First-principles data

crystal	space group	case	experiment	theory	remark	result
tetragonal AlFeLa2O6	No. 123	at p = 5 GPa	-	DFT (PBEsol)	doubtful	largest spin moment on one atom 2.141 μB
orthorhombic Ga2Fe3InO9	No. 63	-	-	DFT (r2SCAN)	-	largest spin moment on one atom 4.010 μB
trigonal Mn2CaSb2	No. 164	-	ordered moment 3.4 μB (for Mn, neutron diffraction)	HSEsol	-	largest spin moment on one atom 4.311 μB
GdV6Pb2Sn4	P6/mmm	-	-	PBE+U	-	largest spin moment on one atom 6.930 μB
tetragonal CuPb2TeO6	No. 87	-	-	r2SCAN+rVV10	-	largest spin moment on one atom 0.688 μB
trigonal chromium(III) chloride (CrCl3)	No. 153	-	ordered moment 2.82 μB (for Cr, 4.2 K)	rVV10	-	largest spin moment on one atom 2.636 μB
monoclinic Ta2SnMnO8	No. 12	(100) plane strained biaxially by +1.6%	-	DFT (PBE)	-	largest spin moment on one atom 4.830 μB; energy relative to the unstrained cell 2.297 meV/atom; mean in-plane stress, positive in tension 1.509 GPa
cubic AlFe3Si	No. 221	-	-	LAK	-	largest spin moment on one atom 2.478 μB
O3-NaCrO2	R-3m	-1% uniaxial strain along [1-100]	-	DFT (PBE)	not the ground state	largest spin moment on one atom 2.702 μB
FeLa2BiO6	R-3	-	-	DFT (PBEsol)	-	largest spin moment on one atom 3.859 μB
Na2FeO3	Cmc21	+0.5% biaxial strain in the (001) plane	-	DFT (PBEsol)	-	largest spin moment on one atom 2.607 μB; energy relative to the unstrained cell 0.146 meV/atom; mean in-plane stress, positive in tension 0.483 GPa
orthorhombic SnV2PbO7	No. 46	-	-	PBE+U	-	largest spin moment on one atom 1.910 μB